First-principles data

compound	symmetry	method	volume [Å³ per atom]	measured
LaP4Rh6	P-6	r2SCAN meta-GGA	14.6	-
NO4Tl	Pcca	r²SCAN+rVV10	11.5	-
AgGeIO6	P312	r²SCAN+rVV10	12.6	-
CuKSe3Zr	Cmcm	r²SCAN+rVV10	23.7	-
Al4As4Mg	P-3m1	r2SCAN meta-GGA	22.1	-
Ga2SiZr5	I4/mcm	r2SCAN meta-GGA	20.0	-
fergusonite YNbO4	C2/c	r2SCAN meta-GGA	12.3	volume = 12.22 Å³/atom (diffraction)
Pt2Be	I4/mmm	DFT (PBE)	12.9	-
YMgGeH	P-6m2	r2SCAN meta-GGA	16.9	-
anti-ThCr2Si2-type BiLa2O2	-	r2SCAN meta-GGA	23.7	-
ScAlO3	P63/mmc	r2SCAN meta-GGA	10.3	ScAlO3 (Pnma): volume = 9.30 Å³/atom (283 K, diffraction)
Ba(BrO3)Br	R3m	r2SCAN meta-GGA	22.8	-